DFT results

According to DFT-PBE, barium yttrium ruthenate [Fm-3m, #225] has a magnetization M of 0.00 Bohr magnetons per atom.
At the DFT-r2SCAN level, SrBeO2 [C2/c, #15] (spin-restricted) shows a modulus of elasticity in shear of 30 GPa and a tensile modulus of 83 GPa.
According to r2SCAN+rVV10, boron oxide [R-3c, #167] has a mass per unit volume of 2.40 g/cm³ and a cohesive energy of the solid of 6.76 eV/atom. In experiments on B2O3 (amorphous, vitreous), the density is 1.844 g/cm³ (298 K). In experiments on B2O3 (phase not stated), the cohesive energy is 748.81 kcal/mol, or 6.4943 eV per atom (single crystal, 0 K).
At the HSE06+D3 level, Y2BiO4Cl [P4mm] shows a formation enthalpy of -2.86 eV/atom.
At the DFT-r2SCAN level, GdScSi [I4/mmm, #139] shows a modulus of elasticity in shear of 52 GPa and a tensile modulus of 128 GPa.
At the DFT-PBE level, CrAsTe [Pca21, #29] shows a V/N of 21.7 Å³/atom.
At the r2SCAN+U level, CsCrCl3 [C2/c] shows a V/N of 28.8 Å³/atom. When CsCrCl3 (P63mc) is measured, the volume is 28.38 Å³/atom (diffraction).
At the DFT-r2SCAN level, Dion–Jacobson CsBa2Ta3O10 shows a modulus of elasticity in shear of 53.3 GPa and a tensile modulus of 135 GPa.